{"compound": "strontium magnesium hydride (SrMg2H6)", "space_group": "P4/mmm", "method": "r²SCAN shifted to the HSE06 gap", "static refractive index n(0)": 1.81, "high-frequency dielectric constant ε∞": 3.29, "index of refraction n for 589 nm light": 1.87, "Δn (long-wavelength limit)": 0.033, "589 nm birefringence": 0.041, "constringence": 23}
{"compound": "calcium aluminum germanide (Ca2AlGe3)", "space_group": "Pnma", "method": "r2SCAN meta-GGA", "average Bader charge of Ca [e]": 1.39, "average Bader charge of Al [e]": 1.57, "average Bader charge of Ge [e]": -1.45}
{"compound": "Zr-Rh-Ag compound Zr2Rh2Ag", "space_group": "P4/mbm", "method": "r2SCAN meta-GGA", "real part of the dielectric constant at a wavelength of 633 nm": 2.3, "optical dielectric constant (imaginary part, 633 nm)": 17}
{"compound": "La-Rh-Sn compound LaRh4Sn", "space_group": "F-43m", "method": "r2SCAN meta-GGA", "mean Bader atomic volume of lanthanum [Å^3]": 18.7, "mean Bader atomic volume of rhodium [Å^3]": 17.2, "mean Bader atomic volume of tin [Å^3]": 19.8}
{"compound": "LaBaLiTeO6", "space_group": "F-43m", "method": "r2SCAN meta-GGA", "E above hull [meV/atom]": 23, "cohesive energy Ec [eV/atom]": 5.18, "calculated density [g/cc]": 6.57, "formation enthalpy with spin-orbit coupling [eV/atom]": -2.485}
{"compound": "Cs2EuH4", "space_group": "I4/mmm", "method": "r²SCAN+rVV10", "average electron effective mass [m_e]": 0.70}
{"compound": "Sc-Mg-Pd compound Sc2Mg3Pd4", "space_group": "P-3m1", "method": "r2SCAN meta-GGA", "E_form [eV/atom]": -0.71}
{"compound": "AgCu4As3O12", "space_group": "C2/c", "method": "r2SCAN meta-GGA", "volume per atom [A^3/atom]": 12.1, "measured": "volume 12.17 Å³/atom (diffraction)"}